Simulation summary

revPBE predicts that CoPtPd2Si4 (Pm) (+0.75% axial strain in the [001] direction) has a density of states N(E) averaged over approximately EF ± 0.2 eV of 0.269 states/eV per atom.

SCAN predicts that a 2D form of WSSe (isotropic in-plane strain of -1%) has a computed minimum vertical band gap of 1.977 eV.

LDA predicts that VSnS3Se (P3m1) has a net magnetization of 0.2 μ_B/atom.

rev-vdW-DF2 predicts that 1T-TaSe2 (P-3m1) (at 2 GPa) has a density of states N(E) averaged over approximately EF ± 0.2 eV of 0.492 states/eV per atom and a mean Fermi speed of 5.582 10⁵ m/s.

PBE+D3(BJ) gives HfV4S5Se5 (P3m1) a maximum site-projected spin moment of 0.983 μB.

PBE+D3(BJ) predicts that W3MoSe5Te3 (Pm) has a computed minimum vertical band gap of 0.777 eV.

PBE gives MgSiO3 (R32) a VRH shear modulus G of 121.2 GPa, a modulus of elasticity (Hill average) of 303.1 GPa, a C11 of 358.1 GPa, a C12 of 144.1 GPa and a C13 of 95.66 GPa. Measurements on MgSiO3 (perovskite, Pnma) find a shear modulus of 185 GPa (298 K). Measurements on MgSiO3 (phase not stated) find a Young's modulus of 90 GPa (ceramic).

r²SCAN gives Sr2GaNbN4 (P4mm) (remark: doubtful) an electron effective mass m* of 0.37 m₀.

PBE predicts that MnZnHf2O6 (R3) has an atomic volume of 12 Å³ per atom.

PBEsol gives W2MoN3 (P-6m2) (remark: without LO-TO splitting) a highest optical phonon frequency at Γ of 501 cm-1.

PBEsol gives CuAu-ordered InGaSb2 (P-4m2) (remark: doubtful: the k-mesh, or the interpolation on it, may be too coarse) a VRH shear modulus G of 20.40 GPa, a modulus of elasticity (Hill average) of 53.44 GPa, a Poisson's ratio from the Hill-averaged bulk and shear moduli of 0.310, a theoretical Vickers hardness (Hv, empirical model) of 3.080 GPa, a polycrystalline longitudinal sound velocity of 3.626 km s⁻¹ and a polycrystalline shear wave velocity of 1.903 km s⁻¹.

MACE-MPA-0 (machine-learned potential) predicts that AuCrC2O6 (R-3) (remark: doubtful: it relaxed to a cell whose proportions differ from the given one's by over 8%) has a minimum optical phonon frequency ω_min at the Γ point (imaginary modes negative) of 46.65 cm-1.

LDA predicts that skippenite (Bi2Se2Te) (-0.8% axial strain in the [11-20] direction) has an atomic volume of 29 Å³ per atom. Measurements on unstrained Bi2Se2Te (R-3m) find a volume of 29.43 Å³/atom (diffraction).

PBE+D3(BJ) gives TaS2 (P-3m1) (lattice fixed to that of HfS2) a mean nearest-neighbour (NN) spacing of 2.523 angstrom and a mean bond length between the Ta site and its 6 nearest neighbours of 2.523 angstrom.

PBEsol gives MgScGaSnN4 (Pm) (remark: without LO-TO splitting) a highest optical phonon frequency at Γ of 677 cm-1.

PET-OMAD-S (machine-learned potential) predicts that Cd3S2Se (P3m1) (+0.75% (0001) biaxial strain) has an atomic volume of 26 Å³ per atom.

MEAM (force field) gives FeCoMn2 (F-43m) (+1% biaxial strain in the (111) plane) an atomic volume of 12 Å³ per atom.

PBE gives FeCoAl2As2 (R-3m) (-2% (11-20) biaxial strain) a computed VBM–CBM gap of 0.0 eV.

r²SCAN gives Ga5AlN6 (R3) (-1% uniaxial strain along [0001]) a computed VBM–CBM gap of 2.7 eV.

HSE06@PBE gives AlAsO4 (I-4) a computed VBM–CBM gap of 6.4 eV.

HSE06@PBE predicts that SnZrS3 (R3m) has a computed VBM–CBM gap of 1.6 eV. Measurements on SnZrS3 (Pnma) find a band gap of 1.16 eV (powder, optical measurement).

SevenNet-l3i5 (machine-learned potential) gives ScGaO3 (C2/m) an atomic volume of 11 Å³ per atom.

PBEsol gives Zr4S5TeSe2 (Cm) a ΔEf of -1.4 eV per atom.

PBEsol predicts that In2GaAlSe6 (Cm) has a hole effective mass mh* harmonically averaged over directions of 0.693 m₀.